Q: What does GGA-PBE give for ordered Hf0.5Zr0.5SiO4 in #119?
A: The unit-cell parameter a is 6.649 Å, the lattice parameter c is 6.018 Å, the ρ_calc is 5.666 g/cm^3, the average nearest-neighbor distance is 1.723 Å, the minimum distance from O to its nearest neighbors is 1.639 Å and the longest O bond length in the first coordination shell is 1.640 Å.

Task: estimate the GGA-PBEsol result for ordered ZnS0.5Se0.5 in #156 (+3% biaxial strain in the (0001) plane).
Answer: unit-cell parameter a 4.002 Å, lattice parameter c 18.73 Å, ρ_calc 4.636 g/cm^3, average nearest-neighbor distance 2.380 Å, minimum distance from S to its nearest neighbors 2.325 Å and longest S bond length in the first coordination shell 2.406 Å

Q: What does GGA-PBE give for HgTiNSb in P3m1?
A: The unit-cell parameter a is 4.356 Å, the lattice parameter c is 5.954 Å, the ρ_calc is 6.522 g/cm^3 and the average nearest-neighbor distance is 2.192 Å.

Q: What does LDA give for MoZrHfN3 in #156 (+1.2% biaxial strain in the (0001) plane)?
A: The unit-cell parameter a is 3.067 Å, the lattice parameter c is 16.07 Å, the ρ_calc is 10.35 g/cm^3, the average nearest-neighbor distance is 2.192 Å, the minimum distance from Zr to its nearest neighbors is 2.231 Å and the longest Zr bond length in the first coordination shell is 2.300 Å.

Q: What does GGA-PBE give for beta-trisilicon tetranitride?
A: The unit-cell parameter a is 7.661 Å, the lattice parameter c is 2.925 Å, the ρ_calc is 3.134 g/cm^3, the average nearest-neighbor distance is 1.744 Å and the shortest Si nearest-neighbor distance is 1.742 Å.
Measurements on it find a = 7.595, c = 2.902 Å (β, X-ray diffraction) and a density of 3.1 g/cm³ (β, ceramic, hot-pressed).

Q: What does GGA-PBEsol give for Cu2CdSnO4 in P-3m1 (-2% uniaxial strain along [1-100])?
A: The unit-cell parameter a is 3.365 Å, the lattice parameter c is 11.55 Å, the ρ_calc is 6.110 g/cm^3, the average nearest-neighbor distance is 1.897 Å, the minimum distance from Sn to its nearest neighbors is 2.196 Å and the longest Sn bond length in the first coordination shell is 2.215 Å.

Q: What does GGA-PBEsol give for GeSi2 in #164 (+1% biaxial strain in the (0001) plane)?
A: The unit-cell parameter a is 3.934 Å, the lattice parameter c is 9.484 Å, the ρ_calc is 3.365 g/cm^3, the average nearest-neighbor distance is 2.369 Å, the minimum distance from Si to its nearest neighbors is 2.351 Å and the longest Si bond length in the first coordination shell is 2.404 Å.

Task: estimate the GGA-PBEsol result for α-calcium difluoride.
Answer: unit-cell parameter a 5.421 Å, ρ_calc 3.256 g/cm^3, average nearest-neighbor distance 2.347 Å and shortest Ca nearest-neighbor distance 2.347 Å
When CaF2 (Fm-3m) is measured, a = 5.464 Å (298 K) and the density is 3.2 g/cm³ (fluorite, specific gravity).

Q: What does PBE+U give for V2Nb2CaO11 in #166?
A: The unit-cell parameter a is 5.653 Å and the lattice parameter c is 26.06 Å.

Q: What does GGA-PBE give for PtNiGeSi in Pm (+1.5% uniaxial strain along [010])?
A: The unit-cell parameter a is 4.985 Å, the b is 3.453 Å, the lattice parameter c is 6.646 Å, the ρ_calc is 10.29 g/cm^3, the average nearest-neighbor distance is 2.422 Å and the minimum distance from Pt to its nearest neighbors is 2.456 Å.

Task: estimate the r²SCAN result for Al3ScO6 in #8 (+3.6% biaxial strain in the (100) plane).
Answer: unit-cell parameter a 11.80 Å, b 3.126 Å, lattice parameter c 5.963 Å, ρ_calc 3.464 g/cm^3, average nearest-neighbor distance 1.829 Å and minimum distance from Al to its nearest neighbors 1.777 Å

Task: estimate the GGA-PBEsol result for hafnium(IV) oxide in #29.
Answer: unit-cell parameter a 5.231 Å, b 5.026 Å, lattice parameter c 5.046 Å, ρ_calc 10.54 g/cm^3 and average nearest-neighbor distance 2.068 Å
Experiment gives HfO2 (phase not stated) a density of 10.1 g/cm³.

Task: estimate the PBE+D3(BJ) result for InB3N3As in Pmm2.
Answer: unit-cell parameter a 2.611 Å, lattice parameter c 8.315 Å, ρ_calc 2.959 g/cm^3, average nearest-neighbor distance 1.555 Å, minimum distance from In to its nearest neighbors 2.216 Å and longest In bond length in the first coordination shell 2.216 Å

Q: What does GGA-PBEsol give for α-ZrSi in Pnma?
A: The unit-cell parameter a is 6.948 Å, the b is 3.775 Å, the lattice parameter c is 5.279 Å, the ρ_calc is 5.723 g/cm^3, the average nearest-neighbor distance is 2.589 Å and the minimum distance from Si to its nearest neighbors is 2.458 Å.
As measured, it has a = 6.993, b = 3.784, c = 5.3 Å (powder, Debye-Scherrer XRD, on the paper's own axes) and a density of 5.65 g/cm³ (FeB type, x-ray).

Q: What does GGA-PBE give for ordered In0.25Sc0.25Al0.5N in #156 (at 9 GPa)?
A: The unit-cell parameter a is 3.275 Å, the lattice parameter c is 10.56 Å, the ρ_calc is 4.566 g/cm^3, the average nearest-neighbor distance is 1.942 Å, the minimum distance from In to its nearest neighbors is 2.071 Å and the longest In bond length in the first coordination shell is 2.152 Å.

Task: estimate the GGA-PBE result for Li2BiNbO6 in Amm2 (+1.5% uniaxial strain along [010]).
Answer: unit-cell parameter a 5.883 Å, b 6.878 Å, lattice parameter c 7.652 Å, ρ_calc 4.417 g/cm^3, average nearest-neighbor distance 1.938 Å and minimum distance from Nb to its nearest neighbors 1.789 Å